First-principles data

| formula | symmetry | functional | result | measured |
|---|---|---|---|---|
| rhombohedral manganese oxide Mn$_5$O$_8$ | R$\bar{3}$m, No. 166 | r2SCAN | density 4.61 g/cm³; cohesive energy 4.96 eV/atom; states at Fermi level 0.179 per eV per atom | Mn5O8 (phase not stated): density 4.85 g/cm³ (293 K) |
| Yb2PdPb | Fm-3m | PBE | formation energy -0.55 eV/atom | - |
| cubic intermetallic Sc$_2$MnGa$_6$ | Fm$\bar{3}$m, No. 225 | r2SCAN | volume 17.1 Å³/atom | - |
| RbNaV2O6 | P-1 | r2SCAN | formation energy -2.49 eV/atom | - |
| La2AgNiO5 | P4/mbm | r2SCAN | density 6.65 g/cm³; energy above competing phases 200 meV/atom; cohesive energy 5.53 eV/atom | - |
| tetragonal cesium actinium ruthenium oxide CsAcRu$_2$O$_7$ | P4/mmm, No. 123 | r2SCAN | net magnetic moment 0.00 μB/atom | - |
| monoclinic iron arsenide Fe$_7$As | C2/m, No. 12 | r2SCAN | net magnetic moment 2.30 μB/atom | - |
| orthorhombic strontium silver titanium selenide SrAg$_2$TiSe$_4$ | I222, No. 23 | HSEsol | computed least direct gap 0.61 eV; density 5.53 g/cm³ | - |
| tetragonal KIF$_4$ | I4/mcm, No. 140 | r2SCAN | formation energy -2.04 eV/atom | - |
| Ag2CuTaSe4 | P-42m | HSE06 | computed least direct gap 2.92 eV | - |
| tetragonal scandium nickel aluminum silicide Sc$_4$Ni$_3$Al$_4$Si$_4$ | I4/mmm, No. 139 | PBE | net magnetic moment 0.00 μB/atom | - |
| ScVO(BO3) | Pnma | r2SCAN | net magnetic moment 0.00 μB/atom | - |
| monoclinic cobalt gallium germanide Co$_2$Ga$_5$Ge | C2/m, No. 12 | r2SCAN | density 7.27 g/cm³; energy above competing phases 72 meV/atom; cohesive energy 3.53 eV/atom; states at Fermi level 0.51 per eV per atom | - |
| LiTiCl3 | R3c | r2SCAN+U+rVV10 | largest atomic moment 1.57 μB; magnetisation 0.23 T; lead of parallel spins over the best other order 3 meV per magnetic atom | - |
| LuCoSi | Pnma | r2SCAN | net magnetic moment 0.00 μB/atom | - |
| Ba3P14 | P3 | r2SCAN+rVV10 | volume 25.7 Å³/atom | Ba3P14 (P21/c): volume 24.94 Å³/atom (diffraction) |
| orthorhombic magnesium tin nitride MgSnN$_2$ | Pmc2$_1$, No. 26 | HSE06 | net magnetic moment 0.00 μB/atom | - |
| hexagonal LaHSe | P6$_3$/mmc, No. 194 | HSEsol | net magnetic moment 0.00 μB/atom | - |
| K3HgCd2Sb3 | P-62m | HSEsol | volume 34.4 Å³/atom | - |
| CrTiF5 | No. 15 | r2SCAN+rVV10 | density 3.48 g/cm³; energy above competing phases 41 meV/atom; cohesive energy 5.12 eV/atom | - |
| tetragonal palladium lead telluride Pd$_5$PbTe$_2$ | I4/mmm, No. 139 | r2SCAN | shear modulus 25 GPa; Young's modulus 60 GPa | - |
| monoclinic rubidium potassium niobium oxide RbKNb$_2$O$_6$ | Cm, No. 8 | r2SCANh | computed least direct gap 3.75 eV; density 5.10 g/cm³; energy above competing phases 20 meV/atom | - |
| Mn2FeNbO6 | R3 | r2SCAN+U | formation energy -2.32 eV/atom | - |
| YKrCl3 | Pm-3m | r2SCAN+rVV10 | bulk modulus 43 GPa | - |
| tetragonal copper molybdenum telluride Cu$_2$MoTe$_4$ | I$\bar{4}$2m, No. 121 | r2SCAN+rVV10 | net magnetic moment 0.00 μB/atom | - |
| tetragonal intermetallic Mn$_5$RhPd$_2$ | I4/mmm, No. 139 | r2SCAN | bulk modulus 135 GPa | - |
| tetragonal lithium nickel fluoride LiNi$_2$F$_5$ | I4$_1$/amd, No. 141 | r2SCAN+U | density 3.63 g/cm³; energy above competing phases 95 meV/atom | - |
| YBiOSe2 | P-3m1 | HSE06 | computed band gap 2.03 eV | - |
| rhombohedral thallium yttrium tin telluride Tl$_2$Y$_2$SnTe$_5$ | R3m, No. 160 | HSE06 | computed band gap 0.84 eV | - |
| trigonal iron chloride Fe$_3$Cl$_8$ | P3$_1$21, No. 152 | r2SCAN+U+rVV10 | density 3.00 g/cm³; energy above competing phases 31 meV/atom | - |
| tetragonal BeSO$_4$ | I$\bar{4}$, No. 82 | HSE06 | formation energy -1.92 eV/atom | formation enthalpy -286 kcal/mol (298 K) |
| tetragonal LuBi$_2$O$_4$Br | P4/mmm, No. 123 | r2SCAN+rVV10 | volume 16.8 Å³/atom | volume 16.82 Å³/atom (diffraction) |